Task: estimate the r2SCAN+D3(BJ) result for a two-dimensional crystal of Hf<sub>2</sub>SSe<sub>3</sub> in Pm (1L).
Answer: electron effective mass m* 0.38 m_e

Q: What does PBEsol give for PbCdTe<sub>2</sub> (lead cadmium telluride) in R-3m (remark: without LO-TO splitting)?
A: The top zone-centre optical mode is 113 cm-1.

Experiment gives Al0.5In0.5N (alloy, wurtzite, P63mc) an optical gap of 2.56 eV (film, sputtered on sapphire, degenerate n-type 10^20-10^21 cm-3, Burstein-Moss shifted).
Q: What does HSE06@PBE give for InAlN2 in R-3m?
A: The theoretical electronic band gap is 2.74 eV.

Q: What does PBE give for the V<sub>C</sub><sup>0</sup> defect in SiC (carborundum) in I4/mmm (Si-rich chemical potentials, 32 atoms per supercell, biaxial ε<sub>∥</sub> = +2% in (001)) (remark: doubtful: it includes the strain energy of another functional's geometry)?
A: The energy of formation is 1.26 eV.

Experimentally, bulk BiSbSe2Te (tetradymite solid solution, R-3m) has a band gap of 0.3 eV (77 K, scanning tunneling spectroscopy).
Task: estimate the r2SCAN+D4 result for a two-dimensional crystal of BiSbSe<sub>2</sub>Te in R3m (2-layer-thick film).
Answer: theoretical minimum direct band gap 0.796 eV

Task: estimate the optB88-vdW result for a (10-10) film of PtTe2 (about 14 Å thick) (remark: doubtful).
Answer: near-Fermi-level density of states (DOS, window half-width ≈ 0.2 eV) 0.356 states/eV per atom

In experiments on the (110) surface of ZnTe (F-43m), the ionisation energy is 5.76 eV ((110) face).
Q: What does LDA give for the cubic zinc telluride (110) surface (13.1 Å thick)?
A: The ionisation energy is 5.30 eV.

Measurements on bulk In2O3 (cubic, Ia-3) find a band gap of 2.8 eV.
Task: estimate the r2SCAN result for the (0001) surface of corundum-type In2O3 in R-3c (7.3 Å film).
Answer: theoretical minimum direct band gap 2.116 eV

Q: What does PBE give for the B<sub>i</sub><sup>0</sup> defect in Ti-Ni-Au-Zn compound TiNi<sub>2</sub>AuZn<sub>2</sub> in P4mm (24-atom supercell)?
A: The largest atomic shift in the host crystal is 0.374 angstrom.

Q: What does PW91 give for the (111) facet of Ta-Cu compound Ta<sub>3</sub>Cu in Pm-3m (9.3 Å thick)?
A: The near-Fermi-level density of states (DOS, window half-width ≈ 0.2 eV) is 1.223 states/eV per atom.

Task: estimate the PBE+D2 result for the V-Mo-Ni compound VMoNi<sub>4</sub> in C2/m.
Answer: near-Fermi-level density of states (DOS, window half-width ≈ 0.4 eV) 0.808 states/eV per atom

Task: estimate the HSE06+D3(BJ) result for the As<sub>Se</sub> defect in Mg<sub>2</sub>CdSe<sub>2</sub>S in Cmc2<sub>1</sub> (8.33% As doping).
Answer: theoretical maximum gap around the Fermi energy 1.451 eV, theoretical E<sub>LUMO</sub> − E<sub>HOMO</sub> 1.282 eV, total spin magnetic moment of the cell 1 μ_B and largest atomic spin magnetic moment 0.328 μ_B

Q: What does HSEsol give for InAl2As3 in Imm2?
A: The theoretical minimum direct band gap is 1.601 eV.

Task: estimate the r2SCAN result for the (001) facet of RuNiGe<sub>2</sub> (ruthenium nickel germanide) in P2<sub>1</sub> (9.5 Å thick).
Answer: theoretical electronic band gap 0.00 eV

Q: What does PBEsol give for a two-dimensional crystal of TaSnS<sub>4</sub> (tantalum tin sulfide)?
A: The electron work function is 5.52 eV.

Task: estimate the EAM (force field) result for FeCo2Ni4 in R-3m.
Answer: lowest zone-centre optic mode frequency (negative when imaginary) 57.16 cm-1